DFT results

LAK run on γ-trisilicon tetranitride (Fd-3m) finished: cell volume per atom = 8 A^3/atom [experiment: Si3N4 (P63/m): volume = 10.39 Å³/atom (150 K, diffraction)]